Calculated properties

compound	space group	case	functional	calculated E_gap [eV]	experimental value
LiTaO3	R-3c	-	HSE06@PBE	5.18	LiTaO3 (R3c): band gap 4.8 eV
TiMoSe₂Te₂	#6	pressurized to 0.5 GPa	PBE	0.00	-
ZrSiN2O	Cc	on the lattice of GeSiN2O	HSE06+D3(BJ)-ATM	4.55	-
ordered AsSbSe₀.₅Te₂.₅	#6	-	PBE	0.35	-
rutile germania	-	(001) plane strained biaxially by +1%, remaining dimensions unchanged	GW (G0W0 from PBEsol)	3.39	unstrained GeO2 (rutile, P42/mnm): band gap 4.68 eV (10 K, optical absorption)
ordered Hf₀.₅Zr₀.₅Cl₄	#3	+3% (001) biaxial strain	HSE06@PBE	5.26	-
cubic strontium fluoride	-	pressurized to 2 GPa	HSE06	8.99	-
SnSi₂CO₈	#5	-	PBE0	5.75	-
Ca₃Pb	#221	uniaxially strained by +0.8% along [001]	r2SCAN	0.00	-
cubic titania	#225	pressurized to 7.5 GPa	HSE06	2.57	TiO2 (phase not stated) at ambient pressure: band gap 3.2 eV (pure)
TaNb2N3	Cm	+3% biaxial strain in the (001) plane	PBE	0.00	-
Al₂Ga₂N₃As	#8	-	PBE	0.00	-
GeScSb₃Te₇	#156	-	PBE	0.40	-
ordered In₀.₄Ga₀.₄Al₀.₂P	#8	+1% (010) biaxial strain	PBEsol	1.19	-
CdZnTi2O6	R3	+1% biaxial strain in the (0001) plane	PW91	3.08	-
CuNiSn	#139	in the CuAuSn lattice	PBE	0.00	-